First-principles data

With r2SCAN+U, we obtain for KFe2OF5 [P4/mmm] a largest atomic magnetic moment of 3.91 μ_B, a μ_0M_s of 0.00 T and an energy by which FM order is favored over the best competing order of -210 meV per magnetic atom.

With r2SCAN+rVV10, we obtain for Ba2RuO3I [P4/nmm] (remark: the magnetic order is undecided) a largest atomic magnetic moment of 0.58 μ_B, a μ_0M_s of 0.08 T, a spin polarization ratio at the Fermi energy (absolute value) of 100 % and an energy by which FM order is favored over the best competing order of 0.0 meV per magnetic atom.

With r²SCAN, we obtain for Gd2BrCl3 [P3m1] (remark: the magnetic order is undecided) a largest atomic magnetic moment of 7.30 μ_B, a μ_0M_s of 1.09 T and an energy by which FM order is favored over the best competing order of 0.0 meV per magnetic atom.

Calculations on Cs2MnI6 [Fm-3m] with r2SCAN+U yield a largest atomic magnetic moment of 4.16 μ_B, a μ_0M_s of 0.09 T, a spin polarization ratio at the Fermi energy (absolute value) of 59 % and an energy by which FM order is favored over the best competing order of 33.2 meV per magnetic atom.

Calculations on KCaCrF6 [R3] with r2SCAN+U (remark: the magnetic order is undecided) yield a largest atomic magnetic moment of 2.41 μ_B, a μ_0M_s of 0.00 T and an energy by which FM order is favored over the best competing order of 0.0 meV per magnetic atom.

With r2SCAN+rVV10, we obtain for Cd3U2Cl12 [P-3] (remark: the magnetic order is undecided) a largest atomic magnetic moment of 2.68 μ_B, a μ_0M_s of 0.00 T and an energy by which FM order is favored over the best competing order of 0.0 meV per magnetic atom.

With r²SCAN, we obtain for V2ReO6 [P42/mnm] a largest atomic magnetic moment of 1.28 μ_B, a μ_0M_s of 0.63 T, a spin polarization ratio at the Fermi energy (absolute value) of 100 % and an energy by which FM order is favored over the best competing order of 17.4 meV per magnetic atom.

Calculations on EuGd2O4 [Cmcm] with GGA-PBE yield a largest atomic magnetic moment of 6.75 μ_B, a μ_0M_s of 0.00 T and a spin polarization ratio at the Fermi energy (absolute value) of 0.0 %. In the lab, EuGd2O4 (Pnma) shows a saturation moment per atom of 3 μB (powder, in a saturating field, DC magnetization down to 2 K).

Calculations on PbFeBr4 [C2/m] with r2SCAN+U+rVV10 yield a largest atomic magnetic moment of 3.64 μ_B, a μ_0M_s of 0.00 T and an energy by which FM order is favored over the best competing order of -1 meV per magnetic atom.

With r2SCAN+U, we obtain for Cr2VO7 [P21] a largest atomic magnetic moment of 2.26 μ_B, a μ_0M_s of 0.00 T and an energy by which FM order is favored over the best competing order of -5 meV per magnetic atom.

With GGA-PBE, we obtain for KBiMn2O6 [Ima2] a largest atomic magnetic moment of 2.09 μ_B, a μ_0M_s of 0.00 T, a spin polarization ratio at the Fermi energy (absolute value) of 0.0 % and an energy by which FM order is favored over the best competing order of -24 meV per magnetic atom.

Calculations on CdMnIrO6 [P-31c] with r²SCAN yield a largest atomic magnetic moment of 2.43 μ_B and a μ_0M_s of 0.00 T.

With r²SCAN, we obtain for LiBi2OsO6 [R3] a largest atomic magnetic moment of 1.30 μ_B, a μ_0M_s of 0.00 T and an energy by which FM order is favored over the best competing order of -49 meV per magnetic atom.

With r²SCAN, we obtain for Ta5VIrAu [Pmm2] a largest atomic magnetic moment of 1.03 μ_B, a μ_0M_s of 0.09 T, a spin polarization ratio at the Fermi energy (absolute value) of 9 % and an energy by which FM order is favored over the best competing order of 15 meV per magnetic atom.

With r2SCAN+rVV10, we obtain for KOsF6 [R-3] a largest atomic magnetic moment of 1.41 μ_B, a μ_0M_s of 0.00 T and an energy by which FM order is favored over the best competing order of -1 meV per magnetic atom.

Calculations on TiMoBr6 [F222] with r2SCAN+rVV10 yield a largest atomic magnetic moment of 2.12 μ_B, a μ_0M_s of 0.00 T and an energy by which FM order is favored over the best competing order of -14 meV per magnetic atom.

With r²SCAN, we obtain for Ag2CuF4 [Cmce] a largest atomic magnetic moment of 0.73 μ_B, a μ_0M_s of 0.00 T and an energy by which FM order is favored over the best competing order of -67 meV per magnetic atom.

With PBE+U, we obtain for CsCr2F6 [C2/m] a largest atomic magnetic moment of 3.12 μ_B, a μ_0M_s of 0.53 T and an energy by which FM order is favored over the best competing order of 1 meV per magnetic atom.

Calculations on Fe2RhSi [R-3m] with r²SCAN yield a largest atomic magnetic moment of 3.16 μ_B, a μ_0M_s of 1.26 T, a spin polarization ratio at the Fermi energy (absolute value) of 9 % and an energy by which FM order is favored over the best competing order of 138 meV per magnetic atom.

With r2SCAN+U, we obtain for MnMo2O4 [R-3m] (remark: the magnetic order is undecided) a largest atomic magnetic moment of 4.06 μ_B.

With r2SCAN+rVV10, we obtain for Ti4NiBe [Cmmm] a largest atomic magnetic moment of 0.52 μ_B, a μ_0M_s of 0.00 T, a spin polarization ratio at the Fermi energy (absolute value) of 0.0 % and an energy by which FM order is favored over the best competing order of -24 meV per magnetic atom.

Calculations on CoFeO(PO4) [C2/c] with HSE06 yield a largest atomic magnetic moment of 4.00 μ_B, a μ_0M_s of 0.00 T and an energy by which FM order is favored over the best competing order of -65 meV per magnetic atom.

With r²SCAN, we obtain for CaYRu2O6 [Imm2] a largest atomic magnetic moment of 0.88 μ_B, a μ_0M_s of 0.30 T, a spin polarization ratio at the Fermi energy (absolute value) of 100 % and an energy by which FM order is favored over the best competing order of 23 meV per magnetic atom.

With r²SCAN, we obtain for Rb2Eu(CO3)2 [R-3m] (remark: the magnetic order is undecided) a largest atomic magnetic moment of 6.74 μ_B, a μ_0M_s of 0.47 T and an energy by which FM order is favored over the best competing order of 0.0 meV per magnetic atom.

With r²SCAN, we obtain for copper hydroxyfluoride [Cc] a largest atomic magnetic moment of 0.71 μ_B, a μ_0M_s of 0.00 T and an energy by which FM order is favored over the best competing order of -7 meV per magnetic atom.

Calculations on nickel titanate [P1] with r2SCAN+U yield a largest atomic magnetic moment of 1.67 μ_B, a μ_0M_s of 0.00 T and an energy by which FM order is favored over the best competing order of -12 meV per magnetic atom. Experiment gives NiTiO3 (R-3) an ordered moment of 2.25 μB (powder, for Ni, neutron diffraction) and a saturation moment per atom of 0.446 μB (in a saturating field, 1.5 K, pulsed-field magnetisation).

Calculations on LiMnP [P4/nmm] with HSE06 yield a largest atomic magnetic moment of 4.17 μ_B, a μ_0M_s of 0.00 T and an energy by which FM order is favored over the best competing order of -365 meV per magnetic atom.

With r2SCAN+U, we obtain for TlVF3 [Pm-3m] a largest atomic magnetic moment of 2.28 μ_B, a μ_0M_s of 0.00 T and an energy by which FM order is favored over the best competing order of -29 meV per magnetic atom.

With r²SCAN, we obtain for Li6Ni13Si6O32 [C2/m] (remark: the magnetic order is undecided) a largest atomic magnetic moment of 1.57 μ_B, a μ_0M_s of 0.41 T and a spin polarization ratio at the Fermi energy (absolute value) of 99 %.

Calculations on hexagonal gadolinium oxysulfide with r2SCAN+rVV10 yield a largest atomic magnetic moment of 6.86 μ_B, a μ_0M_s of 0.00 T and an energy by which FM order is favored over the best competing order of -6 meV per magnetic atom. When it is measured, the ordered moment is 6.78 μB (powder, for Gd, 1.8 K, magnetisation plateau above 12 T).

Calculations on Cu2MnSn [Fm-3m] with r²SCAN yield a largest atomic magnetic moment of 3.98 μ_B, a μ_0M_s of 0.81 T, a spin polarization ratio at the Fermi energy (absolute value) of 21 % and an energy by which FM order is favored over the best competing order of 110 meV per magnetic atom. In the lab, it shows an ordered moment of 4.1 μB (Heusler, for Mn) and a saturation moment per atom of 1.03 μB (L21, spontaneous magnetisation at 4.2 or 5 K).

Calculations on CsSrCrUO6 [F-43m] with HSE06 yield a largest atomic magnetic moment of 2.50 μ_B, a μ_0M_s of 0.00 T and an energy by which FM order is favored over the best competing order of -4 meV per magnetic atom.